Simulation summary

ScNi4Au intermetallic in F-43m by the RPA on formation and cohesion (on r2SCAN's orbitals) → cohesive energy E_coh from ACFDT-RPA 4.43 eV per atom, RPA formation energy -0.389 eV per atom
Be2SnGeP4 in I-4 by the RPA on formation and cohesion (on r2SCAN's orbitals) → cohesive energy E_coh from ACFDT-RPA 3.73 eV per atom
Mg2Rh intermetallic in I4/mmm by the RPA on formation and cohesion (on r2SCAN's orbitals) → cohesive energy E_coh from ACFDT-RPA 3.19 eV per atom, RPA formation energy -0.395 eV per atom
ordered CuGa0.5Al0.5Se2 in I-4 by the RPA on formation and cohesion (on r2SCAN's orbitals) → cohesive energy E_coh from ACFDT-RPA 3.48 eV per atom, RPA formation energy -0.738 eV per atom
chalcopyrite MgSnP2 by the RPA on formation and cohesion (on r2SCAN's orbitals) → cohesive energy E_coh from ACFDT-RPA 3.29 eV per atom
Pd4Au4Cd in I4/mmm by the RPA on formation and cohesion (on r2SCAN's orbitals) → cohesive energy E_coh from ACFDT-RPA 3.36 eV per atom, RPA formation energy -0.20 eV per atom
strontium zinc tantalate in P-3m1 by the RPA on formation and cohesion (on r2SCAN's orbitals) → cohesive energy E_coh from ACFDT-RPA 6.03 eV per atom, RPA formation energy -3.098 eV per atom
YZnGa intermetallic in P6_3/mmc by the RPA on formation and cohesion (on r2SCAN's orbitals) → cohesive energy E_coh from ACFDT-RPA 3.33 eV per atom, RPA formation energy -0.626 eV per atom
Hf3C2O in C2/m by the RPA on formation and cohesion (on r2SCAN's orbitals) → cohesive energy E_coh from ACFDT-RPA 7.59 eV per atom, RPA formation energy -1.64 eV per atom
BaTiN2 (barium titanium nitride) in P4/nmm by the RPA on formation and cohesion (on r2SCAN's orbitals) → cohesive energy E_coh from ACFDT-RPA 5.36 eV per atom
double perovskite Sr2AlSbO6 by the RPA on formation and cohesion (on r2SCAN's orbitals) → cohesive energy E_coh from ACFDT-RPA 5.21 eV per atom, RPA formation energy -2.84 eV per atom
orthorhombic iridium monosilicide by the RPA on formation and cohesion (on r2SCAN's orbitals) → cohesive energy E_coh from ACFDT-RPA 6.50 eV per atom, RPA formation energy -0.643 eV per atom; vs measured: formation enthalpy = -129 kJ/mol
chalcopyrite-type BeSiP2 by the RPA on formation and cohesion (on r2SCAN's orbitals) → cohesive energy E_coh from ACFDT-RPA 4.08 eV per atom, RPA formation energy -0.50 eV per atom
ordered PbHf0.5Zr0.5O3 in Cm by the RPA on formation and cohesion (on r2SCAN's orbitals) → cohesive energy E_coh from ACFDT-RPA 6.02 eV per atom
HfBe5 intermetallic in P6/mmm by the RPA on formation and cohesion (on r2SCAN's orbitals) → cohesive energy E_coh from ACFDT-RPA 3.94 eV per atom, RPA formation energy -0.22 eV per atom
TaRuBe4 in F-43m by the RPA on formation and cohesion (on r2SCAN's orbitals) → cohesive energy E_coh from ACFDT-RPA 4.99 eV per atom, RPA formation energy -0.423 eV per atom
arsenic in I-43m by the RPA on formation and cohesion (on r2SCAN's orbitals) → cohesive energy E_coh from ACFDT-RPA 2.62 eV per atom, RPA formation energy 0.20 eV per atom; vs measured: As (R-3m): cohesive energy = 302.5 kJ/mol (atomisation enthalpy); As (yellow): formation enthalpy = 14.6 kJ/mol (relative to grey arsenic)
lithia in Fm-3m by the RPA on formation and cohesion (on r2SCAN's orbitals) → cohesive energy E_coh from ACFDT-RPA 3.82 eV per atom, RPA formation energy -2.047 eV per atom; vs measured: cohesive energy = 279.5 kcal/mol (antifluorite), formation enthalpy = -142.3 kcal/mol (298 K)
Li6Nb2O7 in P-1 by the RPA on formation and cohesion (on r2SCAN's orbitals) → cohesive energy E_coh from ACFDT-RPA 5.07 eV per atom, RPA formation energy -2.42 eV per atom
TcRh3 intermetallic in P6_3/mmc by the RPA on formation and cohesion (on r2SCAN's orbitals) → cohesive energy E_coh from ACFDT-RPA 6.08 eV per atom, RPA formation energy -0.111 eV per atom
CuAu-I-type MnPd by the RPA on formation and cohesion (on r2SCAN's orbitals) → cohesive energy E_coh from ACFDT-RPA 3.60 eV per atom
orthorhombic barium indium oxide by the RPA on formation and cohesion (on r2SCAN's orbitals) → cohesive energy E_coh from ACFDT-RPA 4.66 eV per atom
TaNiAs (tantalum nickel arsenide) in Pnma by the RPA on formation and cohesion (on r2SCAN's orbitals) → cohesive energy E_coh from ACFDT-RPA 5.50 eV per atom, RPA formation energy -0.45 eV per atom
titanium tin carbide MAX phase by the RPA on formation and cohesion (on r2SCAN's orbitals) → cohesive energy E_coh from ACFDT-RPA 5.69 eV per atom
NaSi2N3 in Cmc21 by the RPA on formation and cohesion (on r2SCAN's orbitals) → cohesive energy E_coh from ACFDT-RPA 5.19 eV per atom, RPA formation energy -1.151 eV per atom
Na4B2O5 in C2/c by the RPA on formation and cohesion (on r2SCAN's orbitals) → cohesive energy E_coh from ACFDT-RPA 4.82 eV per atom, RPA formation energy -2.32 eV per atom
InGeSe in R-3m by the RPA on formation and cohesion (on r2SCAN's orbitals) → cohesive energy E_coh from ACFDT-RPA 3.31 eV per atom, RPA formation energy -0.408 eV per atom
Cu2SiS3 in Cmc21 by the RPA on formation and cohesion (on r2SCAN's orbitals) → cohesive energy E_coh from ACFDT-RPA 3.78 eV per atom, RPA formation energy -0.579 eV per atom
Bi2O3 in P-421c by the RPA on formation and cohesion (on r2SCAN's orbitals) → cohesive energy E_coh from ACFDT-RPA 3.77 eV per atom, RPA formation energy -1.29 eV per atom; vs measured: Bi2O3 (P21/c): cohesive energy = 3.61 eV per atom (heats of formation), formation enthalpy = -584 kJ/mol
perovskite barium tin oxide by the RPA on formation and cohesion (on r2SCAN's orbitals) → cohesive energy E_coh from ACFDT-RPA 5.03 eV per atom
Heusler Co2FeSn in Fm-3m by the RPA on formation and cohesion (on r2SCAN's orbitals) → cohesive energy E_coh from ACFDT-RPA 4.06 eV per atom
antifluorite disodium selenide by the RPA on formation and cohesion (on r2SCAN's orbitals) → cohesive energy E_coh from ACFDT-RPA 2.77 eV per atom, RPA formation energy -1.31 eV per atom; vs measured: cohesive energy = 2.72 eV per atom (heats of formation), formation enthalpy = -343 kJ/mol (cubic, 298 K)